First-principles data

revPBE predicts that L12 Pt3In (Pm-3m) has a density of states within about 0.2 eV of the Fermi level of 0.792 states/eV per atom and a mean Fermi velocity of 3.808 10⁵ m/s. PBE+D3(BJ) gives In2SbBi (P4mm) ((110) plane strained biaxially by +2.4%) a volume of 29.3 Å³/atom. GGA-PBE predicts that AuGaO2 (P3m1) (remark: doubtful) has a density of states within about 0.2 eV of the Fermi level of 0.329 states/eV per atom. GGA-PBE gives hcp Ag (P6_3/mmc) ((0001) plane strained biaxially by -2%) a density of states within about 0.2 eV of the Fermi level of 0.290 states/eV per atom, a mean Fermi velocity of 13.32 10⁵ m/s and a mean in-plane stress, positive in tension of -3.472 GPa. Tersoff (force field) predicts that SiC (I-4m2) ((001) plane strained biaxially by -2%) has an energy relative to the unstrained cell of 7.885 meV/atom and a mean in-plane stress, positive in tension of -5.962 GPa. GGA-PBEsol gives ordered Ge0.5Sn0.5S0.5Se0.5 (R3m) a lattice constant a of 3.980 Å, a lattice constant c of 19.95 Å, a density of 5.502 g/cm³, a mean distance to the nearest neighbour of 2.725 Å, a shortest distance from Sn to its first shell of neighbours of 2.750 Å and a longest distance from Sn to its first shell of neighbours of 3.076 Å. SevenNet-0 (machine-learned potential) gives NbSiC2 (P6_3mc) (remark: doubtful: it relaxed to a cell whose proportions differ from the given one's by over 8%; without LO-TO splitting) a highest zone-center phonon frequency of 782 cm-1. GGA-PBEsol gives Pt4GeSi3 (Pmn21) (+1.2% biaxial strain in the (010) plane) a density of states within about 0.4 eV of the Fermi level of 0.257 states/eV per atom, an energy relative to the unstrained cell of 3.429 meV/atom and a mean in-plane stress, positive in tension of 3.072 GPa. DFT-LDA predicts that ordered Sc0.5In0.5N (C2/m) ((001) plane strained biaxially by +0.75%) has a lattice constant a of 14.10 Å, a lattice constant b of 3.247 Å, a lattice constant c of 6.325 Å, a density of 6.653 g/cm³, a mean distance to the nearest neighbour of 2.237 Å and a shortest distance from N to its first shell of neighbours of 2.199 Å. r²SCAN gives Sr2PdO3 (Immm) ((001) plane strained biaxially by +1.2%) a lowest optical phonon at the zone centre (negative if imaginary) of -56.06 cm⁻¹. GGA-PBE predicts that Pb3Sn3STe5 (Pmmm) has a volume of 32.9 Å³/atom. Measurements on ZrO2 (P21/c) find a volume of 11.72 Å³/atom (diffraction). GGA-PBEsol gives monoclinic ZrO2 a volume of 11.6 Å³/atom. GGA-PBEsol predicts that TiSi (Cmmm) ((010) plane strained biaxially by +4.5%) (remark: without LO-TO splitting) has a highest zone-center phonon frequency of 328 cm-1. GGA-PBE predicts that ordered Cd0.25Mg0.75S0.5Se0.5 (P3m1) (8 GPa) has an elastic constant C33 of 101.0 GPa and an elastic constant C44 of 8.59 GPa. GGA-PBEsol predicts that FePdNi (Imm2) has a volume of 12.2 Å³/atom. MACE-MPA-0 (machine-learned potential) predicts that NiCu (Pmmn) ((001) plane strained biaxially by +1.5%) has an energy relative to the unstrained cell of 4.106 meV/atom and a mean in-plane stress, positive in tension of 3.771 GPa. MACE-MPA-0 (machine-learned potential) gives ordered Ge1.5Si1.5N4 (Cc) (10 GPa) a volume of 11.1 Å³/atom. In experiments on unstrained AlAg (R-3m), the volume is 17.18 Å³/atom (diffraction). EAM (force field) gives AlAg (C2/m) (-0.5% biaxial strain in the (100) plane) a volume of 16.6 Å³/atom. GGA-PBEsol gives a freestanding sheet of CdI2 an ionization energy of 6.29 eV. Experiment gives unstrained LaHg2 (C32, P6/mmm) a = 4.956, c = 3.637 Å. r²SCAN gives LaHg2 (P6/mmm) ((0001) plane strained biaxially by -3%) a lattice constant a of 4.866 Å, a lattice constant c of 3.852 Å, a density of 11.35 g/cm³, a mean distance to the nearest neighbour of 3.008 Å, a shortest distance from La to its first shell of neighbours of 3.406 Å and a longest distance from La to its first shell of neighbours of 3.852 Å. r²SCAN gives ordered In0.5Ga0.5P0.5Sb0.5 (R3m) a density of states within about 0.2 eV of the Fermi level of 0.122 states/eV per atom. MACE-MPA-0 (machine-learned potential) gives La2InGaO6 (R3) (remark: without LO-TO splitting) a highest zone-center phonon frequency of 555 cm-1. GGA-PBEsol predicts that Sc2YN3 (P-3m1) ((0001) plane strained biaxially by +1%) has a strain normal to the (0001) plane of -0.477 %. MACE-MPA-0 (machine-learned potential) gives TiSi5N8 (R-3m) a bulk modulus of 294 GPa.